DFT results

* Cu1 Gd2 O4 (space group I4/mmm, no. 139), uniaxial strain ∥ [100]: -0.8%: DFT-PBEsol V/N 12 Å^3/atom; vs measured: unstrained Cu1 Gd2 O4 (I4/mmm): volume = 12.85 Å³/atom (diffraction)
* Co2 Ir3 Mo1 (space group P$\bar{6}$m2, no. 187), in the MoCu$_3$Co$_2$ lattice: DFT-PBEsol calculated VBM–CBM gap 0.0 eV
* Hf1 Pt1 S8 Sn2 (space group P3m1, no. 156), +3.6% equibiaxial strain in (0001), other strain components zero: evGW0@PBEsol lowest photon energy hν with α ≥ 10 μm⁻¹ 2.220 eV, reflectance at 589 nm 30.82 %, index of refraction at 589 nm 3.480, k (589 nm) 0.231, index of refraction at 193 nm 2.495, k (193 nm) 1.835
* Ba1 O9 Zr4 (space group Pmmn, no. 59): CHGNet 0.3.0 (machine-learned potential) softest optical mode frequency at q = 0 (negative if unstable) 24.01 cm^-1
* Bi2InO4F (space group C2/m): DFT-HSE06 calculated lowest direct bandgap 3.439 eV, 50th-percentile optical transition energy 7.559 eV
* GeSnSTe (space group P4/mmm): DFT (LDA) ΔE$_f$ -0.2 eV atom⁻¹
* In6AlN7 (space group I4/mmm): PET-OMat-S (machine-learned potential) softest optical mode frequency at q = 0 (negative if unstable) -281.1 cm^-1
* elpasolite Cs$_2$KGaF$_6$: DFT-r2SCAN conduction-band effective mass 0.48 m_0
* MgPbSnTe3 (space group P3m1): BEEF-vdW C33 60.45 GPa, C44 26.57 GPa, ν$_{VRH}$ 0.270, aggregate compressional wave velocity V$_P$ 3.270 km/s, isotropic aggregate V$_S$ 1.836 km/s, Debye temperature from elastic wave velocities 190.3 K
* Be1 Cd2 Hg1 Mg2 S6 (space group Pm, no. 6): SCAN V/N 22 Å^3/atom
* O4 P1 Rb2 Tl1 (space group Imm2, no. 44): DFT-HSE06 V/N 19 Å^3/atom
* Cd3 Se1 Te5 Zn3 (space group P3m1, no. 156): DFT-r2SCAN ΔE$_f$ -0.6 eV atom⁻¹
* Hf1 S1 Se2 Ta1 Te1 (space group Pm, no. 6): r2SCAN+rVV10 lattice constant a 6.287 Å, lattice parameter b 3.620 Å, lattice parameter c 25.32 Å, density ρ 7.803 g/cm^3, average nearest-neighbor distance 2.604 Å, β angle of the conventional unit cell 90.06 °
* Cd4 Hf1 Sc3 (space group P4/mmm, no. 123): HSE03+SOC V/N 22 Å^3/atom
* Al1 Cu1 O8 W2 (space group P$\bar{3}$m1, no. 164): DFT-PBEsol ΔE$_f$ -2.0 eV atom⁻¹
* HfPd2In (space group P4/mmm), +0.8% biaxial strain in the (001) plane: MACE-MPA-0 (machine-learned potential) (remark: without LO-TO splitting) highest optical phonon frequency at Γ 148 cm^-1
* As1 B1 In4 N4 (space group R3m, no. 160), at a pressure of 1 GPa: DFT-PBEsol reflectance at 589 nm 38.04 %, index of refraction at 589 nm 2.824, k (589 nm) 1.900, index of refraction at 193 nm 1.611, k (193 nm) 1.394
* Co2 Ga3 Mg2 (space group C2/m, no. 12), under biaxial strain of +2% in the (001) plane: DFT-PBEsol mean density of states in a window of roughly ±0.2 eV centred on E$_F$ 0.602 states/eV per atom, E(ε) − E(0) 4.154 meV per atom, mean biaxial stress (tension positive) 2.174 GPa
* Br6 Rb1 V1 (space group F$\bar{4}$3m, no. 216): DFT-HSE06 V/N 37 Å^3/atom
* Ta4W3Ru (space group Fmmm): MACE-MPA-0 (machine-learned potential) isotropic aggregate V$_S$ 2.589 km/s, Debye temperature from elastic wave velocities 337.0 K
* C3 Hf1 Ta2 W1 (space group R3m, no. 160): DFT-PBEsol mean density of states in a window of roughly ±0.2 eV centred on E$_F$ 0.340 states/eV per atom
* Al4 Co1 Ir1 Rh1 (space group Amm2, no. 38), under biaxial strain of +2% in the (001) plane: DFT-PBEsol V/N 14 Å^3/atom
* Cu5 Mn1 Sb1 (space group P4/mmm, no. 123): SevenNet-l3i5 (machine-learned potential) V/N 15 Å^3/atom
* Co1 Ni2 Pt1 Si5 (space group Imm2, no. 44), under biaxial strain of +4.5% in the (001) plane: vdW-DF-cx mean density of states in a window of roughly ±0.2 eV centred on E$_F$ 0.423 states/eV per atom
* Mo3 S2 Se2 (space group C2/m, no. 12), in the Bi$_3$Se$_2$S$_2$ lattice: DFT-PBEsol mean density of states in a window of roughly ±0.2 eV centred on E$_F$ 0.494 states/eV per atom, near-E$_F$ spin polarization 59.47 %, maximum atom-resolved spin moment 3.421 μ_B
* Cr1 Pd6 Ru1 (space group P4/mmm, no. 123): PET-OMat-S (machine-learned potential) (remark: without LO-TO splitting) highest optical phonon frequency at Γ 214 cm^-1
* Cr1 S4 V4 (space group I4/m, no. 87): DFT-r2SCAN lattice constant a 8.840 Å, lattice parameter c 3.184 Å, density ρ 5.125 g/cm^3, average nearest-neighbor distance 2.327 Å
* PbInAsSe (space group R3m): WC calculated lowest direct bandgap 0.572 eV
* ordered Sr$_{1.5}$Ca$_{1.5}$Zn (space group Pmmm, no. 47): WC (remark: doubtful: it includes the strain energy of another functional's geometry) relative energy E$_{rel}$ (reference: Pmma ordering) 3.498 meV per atom
* Sc5HfN5 (space group C2/m), at 3 GPa: DFT-r2SCAN mean density of states in a window of roughly ±0.4 eV centred on E$_F$ 0.274 states/eV per atom
* rhombohedral BiAlO$_3$ (space group R3c, no. 161): r2SCAN+D4 calculated lowest direct bandgap 3.559 eV
* Al1 Cu2 Se4 Tl1 (space group C2, no. 5): MACE-MPA-0 (machine-learned potential) V/N 24 Å^3/atom